Compound, Symmetry, System, Theory, Remark, Result, measured
HfTiS2Se2, No. 10, "2D sheet, 1 layer thick", DFT (r2SCAN), -, theoretical smallest direct gap 0.245 eV, -
(11-20)-oriented SiSn surface, No. 186, "slab thickness 6.3 Å, H-passivated", hybrid DFT (HSE06), -, theoretical smallest direct gap 2.989 eV, -
(010)-oriented AcHO2 surface, No. 11, 12.2 Å thick layer, hybrid DFT (HSE06), -, theoretical smallest direct gap 3.929 eV, -
Ag2HgGeS2Se2, Fmm2, -, hybrid DFT (HSE06), -, theoretical smallest direct gap 0.820 eV, -
Hf4ZrS8Te2, No. 12, "2D sheet, 1 layer thick", HSE06+D3, -, theoretical smallest direct gap 0.790 eV, -
Ba2MgF6, I4/mmm, "(100) surface, 6.0 Å film", DFT (r2SCAN), -, theoretical smallest direct gap 6.837 eV, -
TaTe4I, P-1, "sheet, 1 layer", HSE06+D3, -, theoretical smallest direct gap 1.067 eV, -
IrPTe, P213, "(001) surface, 12.0 Å film", HISS, -, theoretical smallest direct gap 1.099 eV, -
SrCoO6At, P312, "(11-20) surface, 5.2 Å film", hybrid DFT (HSE06), -, theoretical smallest direct gap 2.412 eV, -
Cs3H2F, I4/mmm, "(110) surface, 6.1 Å film", hybrid DFT (HSE06), -, theoretical smallest direct gap 3.551 eV, -
(010)-oriented BeGeN2 surface, No. 33, 11.8 Å thick layer, r²SCAN+rVV10, -, theoretical smallest direct gap 2.954 eV, "bulk BeGeN2 (Pmc21): band gap = 4.9 eV (powder, diffuse reflectance)"
LaBS3, P21/m, "(100) surface, 20.1 Å film", hybrid DFT (HSE06), -, theoretical smallest direct gap 2.509 eV, bulk LaBS3 (Pna21): band gap = 3.18 eV
TlCuSe, P4/nmm, -, rev-vdW-DF2, doubtful: the gap is so narrow that the bands may be crossed or inverted, theoretical smallest direct gap 0.632 eV, -
(001)-oriented ZrSi2O6 surface, No. 15, 5.1 Å thick layer, hybrid DFT (HSE06), -, theoretical smallest direct gap 5.304 eV, -
(11-20)-oriented InGaP2 surface, No. 166, 4.0 Å thick layer, hybrid DFT (HSE06), -, theoretical smallest direct gap 1.388 eV, "bulk Ga0.5In0.5P (alloy, F-43m): band gap = 1.9 eV (298 K, direct, random alloy (disordered Ga/In))"
Al2Se5, No. 12, "2D sheet, 4 monolayers", TASK, -, theoretical smallest direct gap 2.155 eV, -
Rb3AuSn4, Pmmn, "(100) surface, 7.1 Å film", DFT-LDA, -, theoretical smallest direct gap 1.055 eV, -
(100)-oriented SrSnS2 surface, No. 11, 8.4 Å thick layer, hybrid DFT (HSE06), -, theoretical smallest direct gap 1.998 eV, -
(001)-oriented YWN3 surface, No. 15, 11.6 Å thick layer, hybrid DFT (HSE06), -, theoretical smallest direct gap 2.655 eV, -
(001)-oriented GeSi4 surface, No. 141, "slab thickness 13.7 Å, H-passivated", MS1, -, theoretical smallest direct gap 1.403 eV, -
Hf2SnS6, No. 162, "2D sheet, 2 monolayers", HSE12s, -, theoretical smallest direct gap 2.062 eV, -
(100)-oriented Pb4S3Se surface, No. 59, 10.5 Å thick layer, HSE12, -, theoretical smallest direct gap 0.611 eV, -
Rb2CdO2, Pbcn, -, hybrid DFT (HSE06), -, theoretical smallest direct gap 2.587 eV, -
HgVO3, No. 2, "2D sheet, 1 layer thick", HSE06+D3(BJ), -, theoretical smallest direct gap 3.414 eV; hole mass (harmonic mean over directions) 1.409 m_e, -